- MoRh (Cmmm), lattice fixed to that of MoAg: DFT (PBE) calculated band gap 0.0 eV [observed: unstrained MoRh (phase not stated): band gap = 0 eV (a metal, no gap)]
- NbSi (Cmmm): SCAN calculated band gap 0.0 eV
- alpha-PbO2-type SnO₂: HSEsol calculated band gap 2.9 eV [observed: SnO2 (Pbcn): band gap = 3.74 eV (film, optical transmission)]
- WMoN2 (P-3m1): AM05 calculated band gap 0.0 eV
- Cr₂PBr₂I (Pmm2): HSE06 hybrid DFT calculated band gap 0.0 eV
- VMoC (P3m1): optB88-vdW calculated band gap 0.0 eV [observed: VMoC (hexagonal): band gap = 0 eV (a metal, no gap)]
- TaW₂MoS₈ (Pmm2), ε_[100] = +2.4%, uniaxial: PBE+D3(BJ) calculated band gap 0.0 eV
- 4H-Ge, at 3 GPa: PBE0 calculated band gap 1.3 eV